DFT results

C15 ZrW2 was studied in PBE (remark: without LO-TO splitting), where its highest zone-center phonon equals 256 cm⁻¹.
Mg5ZnO6 in P4/mmm was studied in r2SCAN, where its formation energy equals -2.7 eV per atom.
Experimentally, unstrained CaTiO3 (Pnma) has a volume of 11.18 Å³/atom (298 K, diffraction). orthorhombic calcium titanium trioxide (+1% axial strain in the [001] direction) was studied in WC, where its volume equals 11 Å³ per atom.
Within PBEsol, HgMg2SeTe2 in P3m1 ((0001) plane strained biaxially by +1.2%) is found to have an energy relative to the unstrained cell of 1.997 meV/atom and a mean in-plane stress, positive in tension of 0.856 GPa.
Mo3CrN4 in C2/m (under uniaxial strain of +1.5% in the [0001] direction, other dimensions fixed) was studied in PBEsol, where its density of states within about 0.4 eV of the Fermi level equals 0.552 states/eV per atom, its largest spin moment on one atom equals 1.005 μB, its energy relative to the unstrained cell equals 5.047 meV/atom and its uniaxial stress, positive in tension equals 11.45 GPa.
TlBiOSe in P4/mmm was studied in SevenNet-l3i5 (machine-learned potential) (remark: without LO-TO splitting), where its highest zone-center phonon equals 206 cm⁻¹.
Al2PAs in Pmn2_1 was studied in PET-OMat-S (machine-learned potential), where its lowest optical phonon at the zone centre (negative if imaginary) equals 77.26 cm⁻¹.
PtPdSi2 in Pmc2_1 was studied in PBE, where its volume equals 15 Å³ per atom.
Within GFN1-xTB (tight binding), ZrSnPt2S8 in C2/m (remark: without LO-TO splitting) is found to have a highest zone-center phonon of 367 cm⁻¹.
Ba3TaTi2O9 in P4/mmm (+2% axial strain in the [110] direction) was studied in PBE, where its lattice constant a equals 4.099 Å, its lattice constant c equals 12.22 Å, its density equals 6.733 g/cm³, its mean distance to the nearest neighbour equals 2.176 Å, its shortest distance from Ba to its first shell of neighbours equals 2.797 Å and its longest distance from Ba to its first shell of neighbours equals 2.993 Å.
Li2ZnNb2O7 in I4/mmm was studied in PBE, where its volume equals 12 Å³ per atom.
Within PET-MAD-S 1.6 (machine-learned potential), Pb3CdSeTe3 in Amm2 (+3.6% shear strain between [010] and [100]) is found to have an energy relative to the unstrained cell of 1.504 meV/atom and a shear stress of 0.405 GPa.
Within PBE, Al3GaAs4 in P-43m ((111) plane strained biaxially by +1.5%) is found to have a hole mass (harmonic mean over directions) of 0.170 m_e, an energy relative to the unstrained cell of 4.800 meV/atom and a mean in-plane stress, positive in tension of 2.140 GPa.
Within PBEsol, Na6SbBi in P-6m2 is found to have a lowest optical phonon at the zone centre (negative if imaginary) of 39.31 cm⁻¹.
FeGe3SeSTe2 in Pm was studied in PET-OMat-S (machine-learned potential) (remark: not the ground state; without LO-TO splitting), where its highest zone-center phonon equals 258 cm⁻¹.
Ba2SnTiO6 in P4mm ([001]–[100] shear strain: +4.5%) was studied in PBEsol, where its energy relative to the unstrained cell equals 8.452 meV/atom and its shear stress equals 4.489 GPa.